DFT results

With rigid-ion Morse (force field), we obtain for Cu2ZnSnO4 in No. 164 (remark: without LO-TO splitting) a highest Γ-point phonon frequency of 1012 cm^-1.

Calculations on double perovskite Ba2NiMoO6 with SevenNet-0 (machine-learned potential) (remark: not the ground state; without LO-TO splitting) yield a highest Γ-point phonon frequency of 749 cm^-1.

Calculations on ordered W0.5Mo0.5N in No. 194 with MACE-MPA-0 (machine-learned potential) (remark: without LO-TO splitting) yield a highest Γ-point phonon frequency of 604 cm^-1.

With SevenNet-0 (machine-learned potential), we obtain for IrNiCu2 in No. 8 (remark: without LO-TO splitting) a highest Γ-point phonon frequency of 240 cm^-1.

Calculations on Th2BiO2I in No. 99 with MACE-MPA-0 (machine-learned potential) (remark: without LO-TO splitting) yield a highest Γ-point phonon frequency of 326 cm^-1.

With DFT (PBE), we obtain for zinc-blende CdTe in F-43m (remark: without LO-TO splitting) a highest Γ-point phonon frequency of 132 cm^-1. Experimentally, it has a highest zone-centre phonon of 141 cm⁻¹ (Raman scattering).

Calculations on NbTiV2O8 in Pm with MACE-MPA-0 (machine-learned potential) (remark: without LO-TO splitting) yield a highest Γ-point phonon frequency of 719 cm^-1.

With PET-OMat-S (machine-learned potential), we obtain for Hf4NbN5 in No. 71 (remark: without LO-TO splitting) a highest Γ-point phonon frequency of 529 cm^-1.

Calculations on galena (lead sulfide) with DFT (PBEsol) (remark: without LO-TO splitting) yield a highest Γ-point phonon frequency of 75 cm^-1. Measurements on it find a highest zone-centre phonon of 65.04 cm⁻¹ (300 K, zone-centre TO phonon).

Calculations on beta-nickel monoaluminide with DFT (PBE) (remark: without LO-TO splitting) yield a highest Γ-point phonon frequency of 289 cm^-1.

With PET-OMat-S (machine-learned potential), we obtain for Hf2ZrMoO8 in No. 38 (remark: without LO-TO splitting) a highest Γ-point phonon frequency of 651 cm^-1.

With DFT (PBEsol), we obtain for TaNb3P4 in C2 (remark: without LO-TO splitting) a highest Γ-point phonon frequency of 413 cm^-1.

Calculations on zincite (zinc oxide) (ε_[0001] = +1%, uniaxial) with DFT (PBE) (remark: without LO-TO splitting) yield a highest Γ-point phonon frequency of 508 cm^-1. In the lab, ZnO (P63mc) shows a highest zone-centre phonon of 552 cm⁻¹ (the silent B1 mode, at 10 K, by inelastic neutron scattering, on a single crystal).

Calculations on cadmium oxide in No. 216 (+2% (110) biaxial strain, out-of-plane dimension fixed) with MACE-MPA-0 (machine-learned potential) (remark: without LO-TO splitting) yield a highest Γ-point phonon frequency of 283 cm^-1. Measurements on unstrained CdO (rocksalt, Fm-3m) find a highest zone-centre phonon of 262 cm⁻¹ (infrared measurements).

Calculations on EuPbTe2 in No. 166 with SevenNet-0 (machine-learned potential) (remark: without LO-TO splitting) yield a highest Γ-point phonon frequency of 108 cm^-1.

Calculations on zinc silicon nitride in No. 156 with PET-OMat-S (machine-learned potential) (remark: without LO-TO splitting) yield a highest Γ-point phonon frequency of 976 cm^-1.

With PET-OMat-S (machine-learned potential), we obtain for PtNi3Cu2Al4 in P3m1 (remark: without LO-TO splitting) a highest Γ-point phonon frequency of 379 cm^-1.

With PET-OMat-S (machine-learned potential), we obtain for K2NiO2 in I4/mmm (-3% biaxial strain in the (001) plane, other dimensions held) (remark: without LO-TO splitting) a highest Γ-point phonon frequency of 779 cm^-1.

Calculations on CuZr in Pm-3m with PET-OMat-S (machine-learned potential) (remark: without LO-TO splitting) yield a highest Γ-point phonon frequency of 156 cm^-1.

Calculations on K4ZnP2 in R-3m with DFT (PBEsol) (remark: without LO-TO splitting) yield a highest Γ-point phonon frequency of 414 cm^-1. Experimentally, it has a highest zone-centre phonon of 415 cm⁻¹ (powder, far-infrared absorption).

With SevenNet-0+D3(BJ) (machine-learned potential), we obtain for CdI2-type tin diselenide (+3% isotropic strain within the (0001) plane) (remark: without LO-TO splitting) a highest Γ-point phonon frequency of 184 cm^-1.

With DFT (PBE), we obtain for Ba2ZrSnO6 in No. 123 (remark: without LO-TO splitting) a highest Γ-point phonon frequency of 678 cm^-1.

Calculations on ordered AlP0.5Sb0.5 in No. 160 with DFT-LDA (remark: without LO-TO splitting) yield a highest Γ-point phonon frequency of 423 cm^-1.

With DFT (PBEsol), we obtain for hexagonal close-packed ruthenium (-0.5% isotropic strain within the (0001) plane) (remark: without LO-TO splitting) a highest Γ-point phonon frequency of 265 cm^-1.

Calculations on D022 NbGa3 with PET-OMAD-S (machine-learned potential) (remark: without LO-TO splitting) yield a highest Γ-point phonon frequency of 236 cm^-1.

With DFT-LDA, we obtain for ordered Hg0.5Zn0.5S0.5Se0.5 in No. 160 (ε_[0001] = -3.6%, uniaxial) (remark: without LO-TO splitting) a highest Γ-point phonon frequency of 309 cm^-1.

With SevenNet-l3i5 (machine-learned potential), we obtain for Ru3Rh2NiAl6 in Immm (remark: without LO-TO splitting) a highest Γ-point phonon frequency of 350 cm^-1.

Calculations on Fe2Co3Pt7Cu2 in No. 99 with EAM (force field) (remark: without LO-TO splitting) yield a highest Γ-point phonon frequency of 244 cm^-1.

Calculations on aluminum thiophosphate in No. 23 (+2.4% isotropic strain within the (001) plane) with DFT-LDA (remark: doubtful: it relaxed to a cell whose proportions differ from the given one's by over 8%; without LO-TO splitting) yield a highest Γ-point phonon frequency of 570 cm^-1.

With SevenNet-0 (machine-learned potential), we obtain for RbTlSnF6 in P3m1 (remark: without LO-TO splitting) a highest Γ-point phonon frequency of 517 cm^-1.

Calculations on LaAl2 in P6/mmm with r2SCAN meta-GGA (remark: without LO-TO splitting) yield a highest Γ-point phonon frequency of 336 cm^-1.

With r2SCAN meta-GGA, we obtain for B4P2AsSb in No. 25 (ε_[001] = +1%, uniaxial) (remark: without LO-TO splitting) a highest Γ-point phonon frequency of 734 cm^-1.